First-principles data

According to r2SCAN, Ir3Au2 (#166) has a calculated E_gap of 0.0 eV.
At the MACE-MPA-0 (machine-learned potential) level, RhPb2 (#64) shows a mean atomic volume of 24 Å3/atom. Measurements on RhPb2 (I4/mcm) find a volume of 21.64 Å³/atom (diffraction).
At the LDA level, Ti8CoIr (P4/m) (1 + 1 superlattice) shows a density of states N(E) averaged over approximately E_F ± 0.4 eV of 1.294 states/eV per atom.
According to HSE06, ordered Cd0.5Hg0.5S (#123) ((1,1) superlattice) has a calculated E_gap of 0.0 eV.
According to evGW0@r2SCAN, LaYAl2O6 (#123) ((2,2) superlattice) has a calculated E_gap of 5.0 eV.
According to GAM, Fe2Pd3Au (#65) has a net magnetic moment μ of 1.2 Bohr magnetons per atom.
At the r2SCAN level, Sr2Zn2In4SnPb (P4mm) (1 + 1 superlattice) shows a ΔE_f of -0.4 eV per atom.
According to PBEsol, Ti2Co4CuRh (#123) ((2,2) superlattice) has a mean atomic volume of 12 Å3/atom.
At the HSE06 level, dizirconium silicide (#140) shows a ΔE_f of -0.9 eV per atom. When it is measured, the formation enthalpy is -210 kJ/mol, or -0.724 eV/atom (298 K).
According to r2SCAN, BaAg2SbAs (#107) ((1,1) superlattice) has a volumetric mass density of 7.124 g/cm³, an average nearest-neighbor distance ⟨d_NN⟩ of 2.926 Å, an a-axis length of 4.700 Å, a cell parameter along the c axis of 11.60 Å, a mean bond length at the Sb site for 5-fold coordination of 2.823 Å and a mean bond length at the As site for 5-fold coordination of 2.760 Å.
At the PET-MAD-S 1.6 (machine-learned potential) level, ordered RbCuS0.5Se0.5 (#38) shows a mean atomic volume of 32 Å3/atom.
At the LDA level, WMoRuRh (P4/mmm) (4 + 4 superlattice) (remark: doubtful: it includes the strain energy of another functional's geometry) shows a ΔE_f of -0.1 eV per atom.
According to SOGGA, HfZrCdC (#38) ((1,1) superlattice) has a density of states N(E) averaged over approximately E_F ± 0.4 eV of 0.422 states/eV per atom.
At the MS2 level, IrAl2 (#225) (remark: doubtful: it includes the strain energy of another functional's geometry) shows a ΔE_f of -0.6 eV per atom.
At the CAM-B3LYP level, ordered Cs0.5Rb0.5ZnSb (#164) shows a calculated E_gap of 3.5 eV.
At the r2SCAN level, MnFeCo2Ge2 (P21/c) (2 + 2 superlattice) shows a mean atomic volume of 13 Å3/atom.
At the r2SCAN+SOC level, Ti6TeS (Amm2) (1 + 1 superlattice) shows a calculated E_gap of 0.0 eV.
At the MACE-MPA-0 (machine-learned potential) level, CuNiZn2Ge (#13) ((2,2) superlattice) shows a ΔE_f of -0.1 eV per atom.
According to rev-vdW-DF2, tantalum(III) nitride (#194) has a density of states N(E) averaged over approximately E_F ± 0.4 eV of 0.174 states/eV per atom.
According to vdW-DF-cx, CoPdNi2 (#166) has a net magnetic moment μ of 0.8 Bohr magnetons per atom.
At the rev-vdW-DF2 level, InHS (P-1) shows a mean atomic volume of 23 Å3/atom.
At the SCAN level, 3R-TaS2 (R3m) shows a density of states N(E) averaged over approximately E_F ± 0.4 eV of 0.614 states/eV per atom.
According to PBEsol, Ba3SSe2 (#164) has a mean atomic volume of 34 Å3/atom.
At the PBEsol level, TiO2 (I41/amd) shows a CBM effective mass of 0.92 m₀. Measurements on TiO2 (anatase, I41/amd) find an electron mass of 1 m_e (smallest effective mass, slightly oxygen-deficient).
According to AM05, α-manganese monoselenide (remark: not the ground state) has a mean atomic volume of 19 Å3/atom. As measured, it has a volume of 20.66 Å³/atom (diffraction).
At the HSE06 level, ordered Sc2In0.5Ga0.5S (#164) ((2,2) superlattice) shows a calculated E_gap of 0.0 eV.
According to PBEsol+D3(BJ), SrAsH (R3m) has a compression modulus of 43 GPa.
According to PBEsol, IrSnPb (#123) ((2,2) superlattice) has a mean atomic volume of 23 Å3/atom.
According to SevenNet-l3i5 (machine-learned potential), Ni4CuAu (#164) ((1,1) superlattice) has a mean atomic volume of 12 Å3/atom.
At the HSE06 level, Fe3CuSb4Te4 (Pm) (remark: not the ground state; doubtful: it includes the strain energy of another functional's geometry) shows a ΔE_f of 0.0 eV per atom.
At the HSE12 level, ordered In0.5Ga0.5As0.25P0.25Sb0.5 (#3) ((2,2) superlattice) shows a calculated E_gap of 0.6 eV.
According to r2SCAN+D3(BJ), Zr2TiSnS2Se6 (#8) ((1,1) superlattice) has a mean bond length at the Sn site for 6-fold coordination of 2.664 Å and a mean bond length at the Ti site for 6-fold coordination of 2.542 Å.